DFT results

Crystal & Space group & System & experimental value & Method & Mean atomic volume [Å³ per atom] \\
\hline
Ba$_{2}$CuHgO$_{4}$ & P4/mmm, #123 & (001)-plane biaxial strain: +1.5% & - & BLYP & 20 \\
B1 indium phosphide & - & - & InP (F-43m): volume = 25.27 Å³/atom (diffraction) & GFN1-xTB (tight binding) & 20 \\
Li2AgAu & Fm-3m & - & - & DFT-PBEsol & 15 \\
rock-salt germanium selenide & - & - & GeSe (Pnma): volume = 22.57 Å³/atom (diffraction) & DFT-PBEsol & 22 \\